At the DFT-PBEsol level, PbMg2SeTe2 (Imm2) (-1% uniaxial strain along [010]) shows a volume of 34.8 Å³ per atom.

According to PET-OMAD-S (machine-learned potential), NaMg14Nb (P-6m2) (+3% biaxial strain in the (11-20) plane) has a volume of 22.9 Å³ per atom.

In experiments on GaTe (C2/m), the volume is 29.94 Å³/atom (diffraction). According to DFT (LDA), β-gallium telluride has a volume of 28.7 Å³ per atom.

At the DFT-PBE level, Mn2CuAuIn8 (P422) shows a volume of 21.2 Å³ per atom.

At the r2SCAN+rVV10 level, InB3N4 (Imm2) (at 3 GPa) shows a volume of 10.5 Å³ per atom.

According to DFT-PBEsol, HfMoN2 (P-6) has a volume of 11.3 Å³ per atom.

According to PET-OMat-S (machine-learned potential), Al2RuFeO6 (R3) has a volume of 9.9 Å³ per atom.

According to optB88-vdW, AgCu2Sn (F-43m) has a volume of 16.7 Å³ per atom.

Measurements on ZrN (Fm-3m) at ambient pressure find a volume of 11.99 Å³/atom (diffraction). According to DFT-PBE, rocksalt zirconium nitride (Fm-3m) (at 10 GPa) has a volume of 11.7 Å³ per atom.

At the SevenNet-0+D3(BJ) (machine-learned potential) level, ordered Hf0.25Zr0.75S2 (I-42m) shows a volume of 20.1 Å³ per atom.

In experiments on TiFe (Pm-3m), the volume is 13.18 Å³/atom (diffraction). According to DFT-PBEsol, B2 TiFe has a volume of 12.4 Å³ per atom.

According to DFT (LDA), InGaSeTe (Fmmm) has a volume of 26.1 Å³ per atom.